DFT results

Q: What does r2SCAN+U+rVV10 fit to orders give for Cl3KNi (space group I4/mcm, #140)?
A: The spin-wave bandwidth from exchange constants fitted to magnetic orderings is 116 meV, the Curie–Weiss temperature ΘCW from exchange parameters fitted to magnetic orderings is -510 K and the magnon velocity from energy mapping is 52.9 km/s.

Task: estimate the r2SCAN+U result for Cr3MoO8 (space group P2_1/c, #14).
Answer: mass density 5.19 g/cm^3, decomposition energy (negative if stable) 9 meV atom⁻¹ and density of states at the Fermi level 0.05 per eV per atom

Task: estimate the GGA-PBE result for Co3Si (space group P6_3/mmc, #194).
Answer: total magnetic moment per atom 0.00 Bohr magnetons per atom

Task: estimate the r2SCAN+D3 result for Bi2ClLuSe4 (space group C2/m, #12).
Answer: atomic volume 27.5 Å³ per atom

Q: What does HSE give for HK3O5Te (space group P1, #1)?
A: The computed band gap is 4.39 eV.

Q: What does PBE linear response, Monte Carlo give for As2BMn3Ru3 (space group P-62m, #189) (transition: Curie)?
A: The TC (linear response) is 326 K.

Task: estimate the r²SCAN result for Rh3Y (space group P6_3/mmc, #194).
Answer: formation energy -0.60 eV/atom

Q: What does GGA-PBE give for As4CaFe4K (space group P4/mmm, #123)?
A: The total magnetic moment per atom is 0.00 Bohr magnetons per atom.

Q: What does GGA-PBE give for MnPdAu (space group I4mm)?
A: The atomic volume is 16.0 Å³ per atom.

Q: What does r²SCAN give for GeLiMn2 (space group Cmcm, #63)?
A: The current spin polarization along the optimal direction is 78 %, the maximum altermagnetic spin splitting is 1.32 eV, the average AM spin splitting is 0.416 eV and the altermagnetic (AM) stabilisation energy ΔE = min(E_non-AM) − min(EAM) is 118.7 meV per magnetic atom.

Task: estimate the GGA-PBE result for HfPdGa (space group P-6m2).
Answer: total magnetic moment per atom 0.00 Bohr magnetons per atom

Q: What does r2SCAN+D4 give for Cl5PS2 (space group P1, #1)?
A: The atomic volume is 29.4 Å³ per atom.

Q: What does r2SCAN+U give for FeLa2MnO6 (space group R-3, #148)?
A: The mass density is 6.74 g/cm^3 and the decomposition energy (negative if stable) is 44 meV atom⁻¹.

Q: What does r2SCAN+rVV10 give for BiGdPt (space group F-43m, #216)?
A: The shear modulus is 46 GPa and the Young's modulus is 118 GPa.

Task: estimate the r2SCAN+rVV10 result for MgNiO2 (space group P4/mmm, #123).
Answer: atomic volume 9.0 Å³ per atom

Q: What does rev-vdW-DF2 give for tetragonal BLiO2?
A: The atomic volume is 7.2 Å³ per atom.
Measurements on BLiO2 (P21/c) find a volume of 9.26 Å³/atom (diffraction).

Q: What does r2SCAN+rVV10 give for K2S11Si5 (space group P1, #1)?
A: The atomic volume is 24.6 Å³ per atom.

Q: What does r²SCAN give for Lu5Tl3 (space group P6_3/mcm, #193)?
A: The atomic volume is 26.8 Å³ per atom.

Q: What does GGA-PBE give for B2Co2Er (space group C2/c, #15)?
A: The formation energy is -0.54 eV/atom.

Task: estimate the r2SCAN+rVV10 result for C2NiTh2 (space group I4/mmm, #139).
Answer: formation energy -0.47 eV/atom

Task: estimate the r2SCAN+rVV10 result for MoIBr3 (space group P2/m).
Answer: total magnetic moment per atom 0.00 Bohr magnetons per atom

Q: What does r²SCAN give for double perovskite Ba2YBiO6 (space group Fm-3m)?
A: The total magnetic moment per atom is 0.00 Bohr magnetons per atom.

Q: What does r²SCAN give for L12 Fe3Ni (space group Pm-3m)?
A: The formation energy is 0.02 eV/atom.

Q: What does r²SCAN give for Sr-åkermanite (Sr2MgSi2O7) (space group P-421m)?
A: The atomic volume is 13.8 Å³ per atom.
In experiments on it, the volume is 13.81 Å³/atom (293 K, diffraction).